Computed values

## cubic Ni2VGa (Fm-3m, cubic)
HSEsol results
volume: 11.6 Å³/atom
measured: volume = 12.23 Å³/atom (diffraction)

## tetragonal EuVO4 (I41/amd, tetragonal)
r2SCAN+D4 results
volume: 13.8 Å³/atom

## rhombohedral B6P (R-3m, rhombohedral)
r2SCAN+rVV10 results
volume: 8.7 Å³/atom

## calciotantite (CaTa4O11)
MS2 results
volume: 12.8 Å³/atom
measured: volume = 12.84 Å³/atom (diffraction)

## lacunar spinel GaV4Se8 (F-43m, cubic)
MS2 results
volume: 20.1 Å³/atom
measured: volume = 20.02 Å³/atom (diffraction)

## antifluorite Rb2S (Fm-3m, cubic)
r²SCAN results
volume: 39.4 Å³/atom
measured: volume = 37.31 Å³/atom (diffraction)

## tetragonal La3Si2 (P4/mbm, tetragonal)
BLYP results
volume: 29.6 Å³/atom

## BaTm2CuO5 (Pnma)
r2SCAN+U results
volume: 13.2 Å³/atom
measured: volume = 13.39 Å³/atom (diffraction)

## cubic SiI4 (Pa-3, cubic)
BLYP results
remark: it relaxed far from the starting structure
volume: 269.8 Å³/atom
measured: volume = 42.98 Å³/atom (diffraction)

## orthorhombic PdGe
r2SCAN+D4 results
volume: 16.0 Å³/atom
measured: volume = 15.75 Å³/atom (diffraction)

## orthorhombic NaGe3P3 (Pmc21, orthorhombic)
PBEsol results
volume: 22.3 Å³/atom
measured: volume = 22.51 Å³/atom (93 K, diffraction)

## cubic Al (Fm-3m, cubic)
LDA results
volume: 15.8 Å³/atom
measured: volume = 16.60 Å³/atom (diffraction)

## monoclinic Pb5S2I6 (C2/m, monoclinic)
MS2 results
volume: 36.4 Å³/atom
measured: volume = 35.26 Å³/atom (diffraction)

## orthorhombic Os2Si3 (Pbcn, orthorhombic)
PET-MAD (a learned potential that was trained on r2SCAN), at its own relaxed structure and not DFT's results
volume: 14.1 Å³/atom
measured: volume = 13.74 Å³/atom (diffraction)

## c-BAs
revPBE+D3 results
volume: 13.3 Å³/atom
measured: volume = 13.63 Å³/atom (diffraction)

## Co3S4 (Fd-3m)
AM05 results
volume: 13.6 Å³/atom
measured: volume = 14.84 Å³/atom (diffraction)